According to RS-DDH, ZnTeO4 (P2/c) (at 12 GPa) has a theoretical E_gap of 3.72 eV.
According to B1WC, NiPtF6 (nickel platinum fluoride) (R-3) (biaxially strained by -0.75% in the (10-10) plane) has a theoretical E_gap of 3.71 eV.
According to HSE06 hybrid DFT, Si6CSn2Ge3 (C2) (-1.6% biaxial strain in the (001) plane) has a theoretical E_gap of 0.47 eV.
As measured, Bi12SnO20 (I23) has a band gap of 2.86 eV (powder, 295 K, diffuse reflectance). According to r2SCAN meta-GGA, Bi12SnO20 (bismuth tin oxide) (I23) has a theoretical E_gap of 2.85 eV.